First-principles data

TiCu2Al (P4/mmm, #123)
functional: PBEsol
volume: 13.4 Å³/atom
lab value: TiCu2Al (Fm-3m): volume 13.66 Å³/atom (diffraction)

HfTiCSi (Pm)
functional: PBEsol
volume: 13.9 Å³/atom

SrCaIr2O6 (C2/m, #12), 2 + 2 superlattice
functional: PBEsol+SOC
magnetic moment: 0.01 μB/atom

Pd2NiPtSi2 (Pmm2, #25), 3 + 3 superlattice
functional: PBEsol
formation energy: -0.70 eV/atom